First-principles data

PBE+D3 run on delafossite CuInO2 (11-20), 6.7 Å slab (remark: doubtful: it includes the strain energy of another functional's geometry) finished: surface energy γ = 1.07 J/m^2
PBEsol run on Te3Se5 [Pm-3m] (remark: doubtful: the cell and its end members may not have kept one structure) finished: ΔH_mix from the Pm-3m end members Te and Se = -4.824 meV atom⁻¹
EAM (force field) run on Ni2CuAl (110) [Pmm2], 6.2 Å slab finished: surface energy γ = 1.45 J/m^2
PW91 run on HfTiO4 [I41md], (110) surface, 7.1 Å film finished: computed smallest direct gap = 2.509 eV
r²SCAN+rVV10 run on Ru5Ni (100) [Pmn2_1], 6.8 Å slab finished: workfunction = 4.59 eV
PBE run on C14 CaMg2 (remark: doubtful: it includes the strain energy of another functional's geometry) finished: formation energy from the elements = -0.13 eV/atom [experiment: formation enthalpy -39.42 kJ/mol (acid solution calorimetry)]
PET-MAD-S 1.6 (machine-learned potential) run on SC16 GaAs [Pa-3], neutral Ga vacancy, 32-atom supercell, Ga-rich conditions finished: E_form = 2.34 eV
PET-MAD-S 1.6+D3(BJ) (machine-learned potential) run on Cu2WS2Se2 [Cmm2], 2D form, 1L finished: energy of cleavage = 0.36 J/m^2
LDA run on Zn2GaAl3O8 [R-3m], F atom occupying an O lattice site (next to 2 Al, 1 Ga and 1 Zn), substituted fraction x = 1/16 (remark: doubtful: it includes the strain energy of another functional's geometry) finished: substitution energy E_sub = 2.13 eV
PBEsol run on zeta-Nb4C3 finished: cell parameter a = 3.123 angstrom, unit-cell parameter c = 30.43 angstrom [experiment: a = 3.14, c = 30.1 Å (laitakarite type)]
PBE run on GaBAl4N6 [Cm] finished: directionally averaged hole effective mass (harmonic mean) = 0.754 m_0, Γ-point frequency of the computational cell's topmost phonon branch = 864.3 1/cm
PBE run on β-Si3N4 [P63/m], (0001) surface, 7.3 Å film finished: VBM depth below vacuum = 5.57 eV
r²SCAN+D4 run on MgO (100) [P4_2/mnm], 13.9 Å slab finished: VBM depth below vacuum = 5.76 eV [experiment: MgO (rock-salt, Fm-3m): ionisation energy 6.7 eV ((100) face)]
SevenNet-l3i5 (machine-learned potential) run on Si9C [R3m], neutral Si vacancy (site 6 of 9), 40-atom supercell, C-rich conditions finished: E_form = 2.31 eV
PBE run on TiC [Immm] finished: D_calc = 4.885 g/cm3, mean NN distance = 2.167 angstrom, average bond length from Ti to its 6 closest atoms = 2.167 angstrom [experiment: TiC (fcc, Fm-3m): density 4.94 g/cm³]
PBEsol run on CsTaTe3 (10-10) [P6_3/mmc], 13.8 Å slab finished: mean NN distance = 2.984 angstrom, film thickness measured between the outermost atomic centers = 11.44 angstrom, shortest interatomic contact = 2.766 angstrom